DFT results

ErFeO3 orthoferrite by r2SCANh -> length of lattice vector a 5.558 Å, unit cell dimension b 7.550 Å, unit-cell parameter c 5.211 Å; vs lab value: a = 5.593, b = 7.602, c = 5.269 Å (295 K, powder XRD, on the paper's own axes)
Cd1 Eu1 Ge1 S4 in No. 40 by RPBE -> calculated electronic band gap 0.34 eV; vs lab value: band gap = 2.5 eV
lanthanum hexaboride in No. 221 by B3LYP -> volume 10.3 Å³/atom; vs lab value: volume = 10.26 Å³/atom (diffraction)
Fe2(SeO3)3 in P63/m by RPBE -> E_form -0.80 eV per atom; vs lab value: Fe2(SeO3)3 (phase not stated): formation enthalpy = -1706.2 kJ/mol (298 K)
L12 Pd3Sn in Pm-3m by rev-vdW-DF2 -> length of lattice vector a 4.010 Å; vs lab value: a = 3.97 Å (cubic (fcc))
zinc-blende indium antimonide by vdW-DF3-opt2 -> longitudinal sound velocity 3.43 km/s, transverse acoustic velocity 1.87 km/s, Debye temperature (Θ_D) 187 K; vs lab value: longitudinal speed of sound = 3.8 km/s, transverse speed of sound = 1.91 km/s (293 K), Debye temperature = 207 K
Fe2P in P-62m by r2SCANh -> E_form -0.21 eV per atom; vs lab value: formation enthalpy = -163 kJ/mol (298 K)
1T-vanadium diselenide by vdW-DF-cx (remark: in its own antiferromagnetic order) -> net spin moment 0.00 μB/atom
niobium pentaiodide in No. 2 by vdW-DF2 -> length of lattice vector a 7.330 Å, unit cell dimension b 7.941 Å, unit-cell parameter c 10.817 Å, α 108.69 deg, β angle 91.07 deg, unit cell angle ∠(a, b) 116.23 deg; vs lab value: a = 7.591, b = 10.322, c = 6.977 Å (X-ray diffraction, on the paper's own axes)
nickel niobate in No. 60 by MS2 (remark: in its own antiferromagnetic order) -> net spin moment 0.00 μB/atom
K2WO4 in C2/m by PET-OMATPES (a learned potential that was trained on r2SCAN), at its own relaxed structure and not DFT's -> volume 18.3 Å³/atom; vs lab value: volume = 18.36 Å³/atom (diffraction)
C14 ScFe2 by r2SCAN+D4 -> net spin moment 1.13 μB/atom; vs lab value: net moment = 0.773 μB/atom (at 4 K, from magnetisation isotherms, on a powder)
La10OSe14 in I41/acd by r2SCAN0 -> calculated E_g^dir 3.26 eV
gamma-germanium nitride, at the r2SCAN geometry by PBE0 -> calculated electronic band gap 4.16 eV
livingstonite HgSb4S8, lattice parameters and atomic positions from r2SCAN+rVV10 by HSE06 -> calculated E_g^dir 1.85 eV
CsCl-type zirconium cobalt by r2SCAN0 -> E_form -0.52 eV per atom; vs lab value: formation enthalpy = -0.371 eV/atom (298 K, direct synthesis calorimetry)